First-principles data

PBEsol run on orthorhombic MgMn2O4 (magnesium manganite) (Fddd, #70) finished: largest spin moment on one atom = 3.483 μB
PBEsol run on CoCl2 (cobalt(II) chloride), ultrathin sheet finished: largest spin moment on one atom = 2.509 μB
PBEsol run on tetragonal Ni2CoFe2 (I4mm, #107), point defect Al_Fe (next to 8 Fe and 4 Ni), 25% Al finished: largest spin moment on one atom = 2.288 μB
PBEsol run on Mo2W, (001) surface slab, about 13 Å thick ({110} on the underlying cubic axes), with Co for the outermost Mo (remark: doubtful) finished: largest spin moment on one atom = 1.058 μB
PBE run on orthorhombic Ti3WO8 (Cmmm, #65), vanadium dopant on a Ti site (site 1 of 2), 1 in 6 (remark: doubtful) finished: largest spin moment on one atom = 1.434 μB
PBE run on trigonal MnCl3 (manganese trichloride) (P3_212, #153), ultrathin sheet, 1 layer (remark: not the ground state) finished: largest spin moment on one atom = 3.606 μB
PBE run on CrSiTeS2, ultrathin sheet (remark: not the ground state; doubtful) finished: largest spin moment on one atom = 2.790 μB
HSE06 run on VSe2 (vanadium diselenide), ultrathin sheet (remark: doubtful) finished: largest spin moment on one atom = 1.382 μB
PBEsol+D3(BJ) run on trigonal CdTe (cadmium telluride) (P3m1, #156), neutral point defect V_Cd, 36-atom cell finished: largest spin moment on one atom = 0.000 μB
r²SCAN+rVV10 run on rokühnite (H4FeO2Cl2) finished: largest spin moment on one atom = 3.660 μB
LDA run on orthorhombic ReMo2TaS8 (Pmm2, #25), neutral point defect Mo_i, 24-atom cell finished: largest spin moment on one atom = 0.000 μB
r2SCAN run on tetragonal Cu2CdZnF8 (I422, #97) finished: largest spin moment on one atom = 0.769 μB
PBEsol run on Gd2O2Se (P-3m1), (10-11) surface, 12.0 Å film finished: largest spin moment on one atom = 6.782 μB
LAK run on Mn2SiS4 olivine (remark: not the ground state) finished: largest spin moment on one atom = 4.513 μB
vdW-DF-C09 run on triclinic Fe2BaP2O8(100) surface (P-1, #2), 8.1 Å film finished: largest spin moment on one atom = 3.550 μB
r2SCAN run on AuBe5-type Ni5Zr, point defect Y_Zr, 1 in 4 finished: largest spin moment on one atom = 0.742 μB
PBE+D3(BJ) run on trigonal TiSnS4 (P-3m1, #164), vanadium dopant on a Ti site, 1 in 4 finished: largest spin moment on one atom = 0.974 μB
HSEsol run on monoclinic Sn3Pb5Se8 (P2/m, #10), neutral point defect Se_Pb (site 3 of 3), 32-atom cell finished: largest spin moment on one atom = 0.584 μB
HSE06 run on cubic PaS2 (Fm-3m, #225) finished: largest spin moment on one atom = 0.775 μB
PBE+D3(BJ) run on orthorhombic CeTe3 (cerium tritelluride) (Cmcm, #63), ultrathin sheet, 1 layer finished: largest spin moment on one atom = 0.708 μB
r2SCAN run on O3-type sodium chromium disulfide finished: largest spin moment on one atom = 3.070 μB [measured: ordered moment = 2.48 μB (for Cr, powder neutron diffraction)]
HSE06 run on SrRuO3 (I4/mcm) finished: largest spin moment on one atom = 1.421 μB [measured: SrRuO3 (perovskite, Pnma): ordered moment = 1.4 μB (for Ru, neutron diffraction)]
PBEsol run on alpha-VSO5, neutral point defect H_i, 28-atom cell (remark: doubtful: two programs disagree under PBEsol) finished: largest spin moment on one atom = 1.098 μB
r²SCAN+rVV10 run on CuRh2O4 (Fd-3m) finished: largest spin moment on one atom = 0.366 μB [measured: CuRh2O4 (tetragonally distorted spinel, I41/amd): ordered moment = 0.56 μB (powder, for Cu, 4 K, neutron scattering)]
PBE run on rhombohedral Ti2SrB2O7 (R32, #155) finished: largest spin moment on one atom = 1.047 μB
PBE+U run on Fe2O3 (R-3c), (0001) surface, 8.9 Å film finished: largest spin moment on one atom = 4.172 μB
LAK run on Al5PAs4 (R3m), neutral As vacancy (site 1 of 4), 40-atom cell finished: largest spin moment on one atom = 0.084 μB
HSE06 run on hexagonal gadolinium(III) chloride(0001) surface, 8.1 Å film finished: largest spin moment on one atom = 6.856 μB
r2SCAN run on trigonal Al3InN4 (P3m1, #156), neutral point defect V_In, 32-atom cell finished: largest spin moment on one atom = 0.563 μB
r²SCAN+D3(BJ) run on monoclinic YSc4N5 (C2/m, #12), neutral point defect V_Sc (site 2 of 2), 50-atom cell finished: largest spin moment on one atom = 0.418 μB
LDA run on rhombohedral CrNaSSe(11-20) surface (R3m, #160), 3.7 Å film finished: largest spin moment on one atom = 2.913 μB
r2SCAN run on rhombohedral AlFeLa2O6 (R-3, #148) (remark: not the ground state) finished: largest spin moment on one atom = 3.934 μB